{"formula": "CdSnAsSb", "sg": "Cc", "case": "+1% uniaxial strain along [001]", "xc": "optPBE-vdW", "average volume per atom [Å³/atom]": 33.3}
{"formula": "Cd4HgO5", "sg": "I4/m", "xc": "LDA (VWN)", "N(E) within ~0.2 eV of EF [states/eV per atom]": 0.177}
{"formula": "FePd3", "sg": "Pmmn", "case": "spins up-down-up-down", "xc": "PBEsol", "average distance from each atom to its closest neighbor [Å]": 2.685}
{"formula": "CsPbBr3", "sg": "P4/mbm", "case": "-3% uniaxial strain along [001], other dimensions held", "expt.": "unstrained CsPbBr3 (Pnma): hole mass = 0.26 m_e (angle-resolved photoelectron spectroscopy)", "xc": "LDA", "mh* (harmonic average over directions) [m₀]": 0.198}
{"formula": "La4Zn4Al3In", "sg": "Pm", "case": "-2.25% uniaxial strain along [100], other dimensions held", "xc": "rev-vdW-DF2", "N(E) within ~0.4 eV of EF [states/eV per atom]": 0.606}
{"formula": "Zr3Fe2Cu", "sg": "P4/mmm", "xc": "LDA", "N(E) within ~0.2 eV of EF [states/eV per atom]": 0.747}
{"formula": "IrPd", "sg": "I41/amd", "xc": "r2SCAN", "density [g cm⁻³]": 17.21, "average distance from each atom to its closest neighbor [Å]": 2.729, "lattice constant a [Å]": 3.867, "c [Å]": 7.705, "mean Pd-site bond distance (CN = 12) [Å]": 2.731}
{"formula": "Mn3FeCo2", "sg": "P4/mmm", "xc": "PBEsol", "N(E) within ~0.2 eV of EF [states/eV per atom]": 0.963, "DOS spin polarization near EF [%]": 78.56, "maximum spin magnetic moment on a single atom [μ_B]": 2.675, "E_MCA (positive: easy axis, negative: easy plane) [meV atom⁻¹]": -0.007, "E_MCA/V (easy axis positive) [MJ/m³]": -0.108, "atomic orbital magnetic moment (most magnetic element) [μ_B]": 0.015}